compound & symmetry & system & theory & remark & result & expt. \\
\hline
Ni$_3$CuAl$_2$ & P4/mmm & (110) surface plane, slab thickness = 4.1 Å & r2SCAN & - & density of states within about 0.2 eV of the Fermi level 0.504 states/eV per atom & - \\
Ti$_3$Se & Pm-3n & - & SG4 & - & energy of formation -0.5 eV/atom & - \\
anti-ThCr2Si2-type Gd$_2$BiO$_2$ & - & F$_\text{O}$ defect, doped with 10% fluorine & PBEsol & - & lattice constant a 3.881 Å; lattice constant c 13.27 Å; mean distance from the doped site to its 4 nearest neighbours 2.367 Å; change in volume per atom -1.113 % & - \\
YPt$_2$Al$_3$ & P-3m1 & neutral Va$_\text{Pt}$ defect, 54-atom supercell, referenced to the pure elements & PBEsol & - & defect formation energy 2.6 eV & - \\
cubic hafnium pyrovanadate & Pa-3 & Ge$_\text{O}$ defect (next to 2 V), substitution level 1/28 & optB88-vdW & - & net spin moment of the cell 2.001 μB & - \\
AgInSn3 & C2/m & - & SevenNet-0 (machine-learned potential) & - & energy of formation 0.0 eV/atom & - \\
tungsten trioxide & P4/nmm & - & PBEsol+U+SOC & - & calculated widest gap near the Fermi level 0.388 eV; calculated gap between filled and empty levels 0.388 eV & WO3 (phase not stated): band gap 2.8 eV (orthorhombic) \\
Ti$_2$SnPtSe$_8$ & C2/m & ultrathin sheet, 2-layer slab & r2SCAN+SOC & - & ionization energy 5.6 eV & - \\
Hf2MnIr & Fm-3m & - & LDA & - & density of states within about 0.4 eV of the Fermi level 0.404 states/eV per atom & - \\
manganese tetraboride & Pnnm & - & SevenNet-0 (machine-learned potential) & - & shear modulus (Hill average) 111.4 GPa; Young's modulus (Hill average) 282.6 GPa; Poisson's ratio (Hill average) 0.269; longitudinal speed of sound in a polycrystal 8.816 km/s; transverse speed of sound in a polycrystal 4.956 km/s; elastic Debye temperature 850.6 K & MnB4 (monoclinic, P21/c): Debye temperature 1095 K (calorimetric, thermal-relaxation calorimetry) \\
Y$_2$Pd$_6$Sb$_3$ & P-62m & - & MACE-MPA-0 (machine-learned potential) & - & energy of formation -0.7 eV/atom & - \\
V4Au2CN & P-3m1 & B substituting for C, 1 in 4 & HSE06 & - & density of states within about 0.4 eV of the Fermi level 0.468 states/eV per atom & - \\
Pt$_5$SSe$_8$Te & P3m1 & neutral Va$_\text{Pt}$ defect (site 5 of 5), simulation box of 45 atoms & HSE06+D3(BJ) & - & density of states within about 0.4 eV of the Fermi level 0.188 states/eV per atom & - \\
InAlPAs & Cm & (010) surface plane, slab thickness = 6.1 Å & HSE06 & - & calculated smallest direct gap 1.217 eV & - \\
L21 Co$_2$FeAl & - & Li$_\text{Co}$ defect, doped with 25% lithium & LAK & - & density of states within about 0.4 eV of the Fermi level 0.445 states/eV per atom; spin polarisation near the Fermi level -30.06 %; net spin moment of the cell 10.12 μB; largest spin moment on one atom 3.097 μB & - \\
SrIr2In2 & P4/nmm & (100) surface, 9.0 Å film & r2SCAN+rVV10 & - & density of states within about 0.2 eV of the Fermi level 0.603 states/eV per atom & - \\
MgIrO$_4$ & P2$_1$/c & - & PBEsol & - & lowest optical phonon at the zone centre (negative if imaginary) 107.5 cm⁻¹ & - \\
GdRu4Sn6 & I-42m & Sb substituting for Sn (site 1 of 2), 16.7% Sb & HSEsol & - & spin polarisation near the Fermi level -8.10 %; net spin moment of the cell 7 μB; largest spin moment on one atom 7.113 μB & - \\
BaFe$_2$Al$_9$ & P6/mmm & neutral Va$_\text{Fe}$ defect, 24-atom supercell, referenced to the pure elements & revTPSS & doubtful: it includes the strain energy of another functional's geometry & defect formation energy 1.4 eV & - \\
RbBS3 & P21/c & K substituting for Rb, 1 in 8 & vdW-DF2 & doubtful: it includes the strain energy of another functional's geometry & substitution energy 0.1 eV & - \\
TiZr$_8$ & P6/mmm & - & r2SCAN & - & energy of formation 0.0 eV/atom & - \\
Pd$_4$Cu & I4/mmm & - & HSE06 & - & density of states within about 0.4 eV of the Fermi level 0.863 states/eV per atom & - \\
rocksalt lead telluride & - & Sn$_\text{Te}$ defect, substitution level 1/16 & optB88-vdW & - & net spin moment of the cell 0.005 μB; largest spin moment on one atom 0.001 μB & - \\
Hf$_4$ZrS$_{10}$ & C2/m & - & HSE06+D3(BJ) & - & calculated widest gap near the Fermi level 1.774 eV; calculated gap between filled and empty levels 1.774 eV & - \\